First-principles data

Crystal, Symmetry, System, lab value, Method, Remark, Magnetic moment [μ_B/atom]
CuFeO2, P63/mmc, spins up-down-up-down, "CuFeO2 (delafossite, rhombohedral, R-3m): saturation moment per atom 1.25 μB (powder, in a saturating field, 8 K, pulsed-field magnetization)", PBEsol, -, 0.0
tetragonal Rh2MnIn, P4/mmm, parallel magnetic moments, -, PBEsol+SOC, -, 1.1
monoclinic FeWS2Se2, C2/m, -, -, PBEsol+SOC, -, 0.4
hexagonal Fe6AlGe, P-6m2, opposite spins on successive (0001) layers, -, PBEsol, -, 0.0
tetragonal manganese distannide, I4/mcm, "under biaxial strain of +2.4% in the (110) plane, other dimensions fixed", -, mBEEF, -, 1.2
trigonal Ru2Pt, P-3m1, under 20 GPa pressure, -, PBEsol, -, 0.4
hcp cobalt metal, P6_3/mmc, "two-up, two-down spin sequence", Co (P63/mmc): saturation moment per atom 1.73 μB (bulk value), LDA, -, 0.0
rhombohedral Fe2Pt3Ni2, R3m, -, -, PBEsol, -, 1.1
AmP, Fm-3m, -, -, HSE06, -, 3.0
orthorhombic Ni2Cu3, Immm, -, -, PBEsol, -, 0.0
monoclinic Hf2VS4Se2, Cm, -, -, rev-vdW-DF2, -, 0.1
wolframite nickel tungsten oxide, -, "ε = +4.5% along [010], all other strain components zero", -, WC, -, 0.3
cubic MoPt3, Pm-3m, -1.5% biaxial strain parallel to (001), -, HSE06, -, 0.6
CrMn2Cl6, C2/m, -, -, rev-vdW-DF2, -, 1.6
GdYO4, Cm, -, -, r2SCAN, -, 1.2
tetragonal Rh3Cu2Ag2, I4/mmm, -, -, r2SCAN+D3(BJ)-ATM, -, 0.1
cubic perovskite thallium manganese trifluoride, -, -, -, AM05, -, 0.0
monoclinic Sr2IrInO6, C2/m, +0.75% biaxial strain parallel to (001), -, PBEsol, -, 0.2
tetragonal Cr7Pb, I4/mmm, -, -, LDA, -, 0.0
rhombohedral copper(II) hexafluorozirconate, R-3, -, -, AM05, -, 0.1
P3-type NaVS2, -, +1% strain applied along the [11-20] axis, -, r2SCAN, not the ground state, 0.5
cubic NbCo2Sb, Fm-3m, -, -, SCAN, -, 1.0
rhombohedral CrNi3Te4, R3m, parallel magnetic moments, -, HISS, -, 0.1
tetragonal ZrVCu2Pb4, P4mm, -, -, HSE12s, -, 0.4
orthorhombic MnFe14Si, Cmmm, -, -, PBEsol, -, 1.8
MnSiN2, P63/mmc, -, -, r2SCAN+SOC, not the ground state, 0.7
cubic CoAu7, Fm-3m, -, -, PBEsol, not the ground state; doubtful, 0.2
rhombohedral SbNiCl6, R-3, under 3 GPa pressure, -, HSE06, -, 0.1
orthorhombic CrSiO3, Pmma, up-up-down spin configuration, -, HSE06, -, 0.3
Ca3Cr2O7, I4/mmm, -, -, HSE06, not the ground state, 0.3
rhombohedral MgLa2MnO6, R-3, -, -, PBEsol, -, 0.3
Fe3Rh, Fm-3m, -, Fe0.75Rh0.25 (alloy): saturation moment per atom 2.39 μB (0 K), PBEsol, -, 2.3